triclinic As1 Hg2 I2 in P-1, triclinic, on the lattice of Hg2SbI2
functional: r2SCAN+D3(BJ)
mean nearest-neighbour (NN) spacing: 2.604 angstrom
mean bond length between the As site and its 3 nearest neighbours: 2.513 angstrom

monoclinic Ca3 Hg2 P4 in C2/m, monoclinic, on the lattice of Ca3Zn2P4
functional: MS-PBEl
density of states N(E) averaged over approximately E_F ± 0.2 eV: 0.068 states/eV per atom

monoclinic Sc1 Se3 Y1 in P21/m, monoclinic
functional: DFT-PBEsol
formation energy per atom: -1.76 eV per atom

tetragonal B1 La1 Rh2 Ru1 in P4/mmm, tetragonal
functional: MACE-MPA-0 (machine-learned potential)
C44: 51.99 GPa
Hill-averaged Poisson ratio: 0.331
longitudinal acoustic velocity (polycrystalline average): 4.910 km s⁻¹
S-wave velocity of the polycrystalline material: 2.470 km s⁻¹
Debye temperature from elastic constants: 329.8 K

monoclinic Ca1 Mo1 O4 in P21/c, monoclinic
functional: DFT-r2SCAN
calculated VBM–CBM gap: 4.95 eV
lab value: Ca1 Mo1 O4 (I41/a): band gap = 3.87 eV (powder, optical band gap)

rhombohedral Be2 Pb3 S5 in R-3m, rhombohedral
functional: rev-vdW-DF2
remark: doubtful: it includes the strain energy of another functional's geometry
formation energy per atom: -0.52 eV per atom

hcp Fe
functional: MACE-MPA-0 (machine-learned potential)
volume per atom: 10.1 Å^3/atom
lab value: Fe (Im-3m): volume = 11.76 Å³/atom (298 K, diffraction)

orthorhombic Al1 Ba2 O5 Y1 in Imma, orthorhombic
functional: DFT-r2SCAN
softest optical mode frequency at q = 0 (negative if unstable): -68.31 1/cm

rhombohedral Cs1 Ir1 Te2 in R-3m, rhombohedral, +2.25% uniaxial strain along [0001]
functional: DFT-PBEsol
remark: doubtful
average ε_∞: 13.21
static refractive index n(0) averaged over directions: 3.635

In2Ga5N7 in I-4m2
functional: DFT-r2SCAN
electron band mass: 0.12 mₑ

RbNaMg2As2 in P4mm
functional: DFT-PBEsol
harmonic mean of the directional hole effective masses: 0.594 mₑ
Voigt–Reuss–Hill shear modulus: 14.35 GPa
Young's modulus (Voigt–Reuss–Hill average): 35.70 GPa
C11: 69.50 GPa
C12: 6.84 GPa

trigonal Cd1 S4 Te2 Zn5 in P3m1, trigonal
functional: WC
remark: doubtful: the gap is so narrow that the bands may be inverted
electron band mass: 0.11 mₑ